Simulation summary

r2SCAN+U run on BaBiMn3AlO7 (space group P31c) finished: calculated minimum direct band gap = 2.42 eV
DFT-r2SCAN run on cubic cesium lead chloride finished: calculated minimum direct band gap = 2.46 eV, calculated Eg (with SOC) = 1.17 eV
DFT-HSE06 run on TlIn2Ga2O6(AsO4) (space group R-3) finished: calculated minimum direct band gap = 2.59 eV, calculated Eg (with SOC) = 2.58 eV
DFT-HSE06 run on KTaO3 (space group Pm-3m) finished: calculated minimum direct band gap = 4.24 eV, calculated Eg (with SOC) = 3.45 eV, density ρ = 7.03 g/cc, ΔE vs. competing phases = -65 meV/atom [experimental value: smallest direct gap = 4.35 eV (single crystal, spectroscopic ellipsometry), band gap = 3.6 eV (perovskite), density = 7.012 g/cm³ (cubic perovskite)]
DFT-HSE06 run on orthorhombic perovskite gadolinium orthogallate finished: calculated minimum direct band gap = 5.73 eV, calculated Eg (with SOC) = 5.71 eV
DFT-r2SCAN run on scandium pyrogermanate (Sc2Ge2O7) (space group Fd-3m) finished: calculated minimum direct band gap = 4.35 eV, calculated Eg (with SOC) = 4.26 eV
DFT-HSE06 run on lead(II) oxide (PbO) (space group P4/nmm) finished: calculated minimum direct band gap = 2.81 eV, density ρ = 8.30 g/cc, ΔE vs. competing phases = -172 meV/atom [experimental value: smallest direct gap = 2.84 eV (300 K, optical absorption), density = 9.3 g/cm³ (litharge (tetragonal))]
HSE06+D3 run on CuInTe2 (space group I-42d) finished: calculated minimum direct band gap = 1.21 eV, calculated Eg (with SOC) = 0.96 eV, density ρ = 6.21 g/cc, ΔE vs. competing phases = -36 meV/atom [experimental value: band gap = 0.95 eV (chalcopyrite, 298 K), density = 6.1 g/cm³ (chalcopyrite)]
DFT-HSE06 run on Ba2SrMgTa2O9 (space group P3m1) finished: calculated minimum direct band gap = 5.10 eV
DFT-HSE06 run on Cu2Si2O5 (space group Ccc2) finished: calculated minimum direct band gap = 3.47 eV, density ρ = 3.05 g/cc, ΔE vs. competing phases = 51 meV/atom
DFT-HSE06 run on zinc germanium nitride (ZnGeN2) (space group P-4m2) finished: calculated minimum direct band gap = 2.51 eV, density ρ = 6.11 g/cc [experimental value: ZnGeN2 (beta-NaFeO2-type orthorhombic, Pna21): band gap = 3.4 eV (powder, UV-vis diffuse reflectance)]
DFT-HSE06 run on Li4Zn3S5 (space group I-4m2) finished: calculated minimum direct band gap = 3.78 eV
DFT-HSE06 run on PbCr2Sn3O8(PO4)4 (space group P1) finished: calculated minimum direct band gap = 3.62 eV, calculated Eg (with SOC) = 3.58 eV
DFT-HSE06 run on Mg5Zn4O9 (space group Cmc21) finished: calculated minimum direct band gap = 3.86 eV
DFT-HSE06 run on Sr3Mg4Be2N6 (space group C2/m) finished: calculated minimum direct band gap = 3.09 eV, calculated Eg (with SOC) = 2.76 eV
DFT-HSE06 run on NaBaSb (space group P-62m) finished: calculated minimum direct band gap = 1.37 eV, calculated Eg (with SOC) = 1.24 eV
DFT-HSE06 run on vanadium dioxyfluoride (VO2F) (space group Pcca) finished: calculated minimum direct band gap = 2.73 eV
DFT-HSE06 run on Li2Sn2Te3 (space group P-3m1) finished: calculated minimum direct band gap = 1.05 eV
DFT-r2SCAN run on CsMgTaO4 (space group I-4) finished: calculated minimum direct band gap = 4.77 eV
DFT-HSE06 run on ordered Mg0.25Zn0.75O (space group R3m) finished: calculated minimum direct band gap = 2.79 eV, density ρ = 4.96 g/cc, ΔE vs. competing phases = 37 meV/atom [experimental value: Mg0.25Zn0.75O (alloy, wurtzite, P63mc): band gap = 3.8 eV (film, 300 K, optical absorption)]
DFT-HSE06 run on lanthanum oxyselenide (La2O2Se) (space group P-3m1) finished: calculated minimum direct band gap = 3.62 eV, calculated Eg (with SOC) = 3.24 eV
r2SCAN+U run on SrLaMnSbO6 (space group Pc) finished: calculated minimum direct band gap = 2.57 eV
DFT-HSE06 run on La3Ta3N8 (space group P21/c) finished: calculated minimum direct band gap = 0.52 eV, calculated Eg (with SOC) = 0.51 eV
DFT-HSE06 run on CdAl4As4S (space group R3m) finished: calculated minimum direct band gap = 2.38 eV, calculated Eg (with SOC) = 2.16 eV